compound  space group  case  method  remark  V/N [Å3/atom]  measured
silver copper tin antimonide (Ag10Cu2Sn3Sb)  Pm  -  DFT (PBEsol)  -  17.6  -
ordered InTe0.5S0.5  P4/mmm  -  DFT (PBE)  -  27.5  -
barium zirconium titanium oxide (Ba2ZrTiO6)  P4/mmm  +1% axial strain in the [001] direction  DFT (r2SCAN)  -  13.9  -
Cs2TeCl6  Fm-3m  at 1 GPa  DFT (PBEsol)  -  29.2  Cs2TeCl6 (Fm-3m) at ambient pressure: volume = 31.69 Å³/atom (diffraction)
In7P5As2  Imm2  Imm2 order with 29% unlike pairs  GFN1-xTB (tight binding)  -  27.0  -
lead iron iodide (Pb2FeI6)  Fm-3m  -  DFT (LDA)  -  30.2  -
SbIn  C2/m  -  DFT (PBEsol)  -  26.3  SbIn (F-43m): volume = 33.85 Å³/atom (diffraction)
intermetallic PtAg2  Fm-3m  -  DFT (r2SCAN)  -  20.0  -
PbCuPF  P4/mmm  -  DFT (PBE)  -  19.6  -
nickel germanide (Ni5Ge3)  C2/c  under 20 GPa pressure  DFT (PBEsol)  -  11.0  -
ordered Zn0.25Cd0.75O  P-43m  +1.5% axial strain in the [001] direction  PBEsol+D3  -  15.0  -
tin silicide (SnSi2)  P3m1  (0001) in-plane biaxial strain of -2.4%  CHGNet 0.3.0 (machine-learned potential)  doubtful: it relaxed to a cell whose proportions differ from the given one's by over 8%  24.3  -
SnWO5  Pmm2  at 8 GPa  SevenNet-l3i5 (machine-learned potential)  -  13.9  -
MnNiSSe  Pmc21  +0.5% axial strain in the [100] direction  DFT (PBEsol)  -  17.0  -
lead cadmium selenide (PbCd4Se5)  C2/m  -  DFT (LDA)  -  22.6  -
intermetallic Ru11Pt  Pmm2  -0.75% axial strain in the [100] direction  PET-OMat-S (machine-learned potential)  -  13.8  -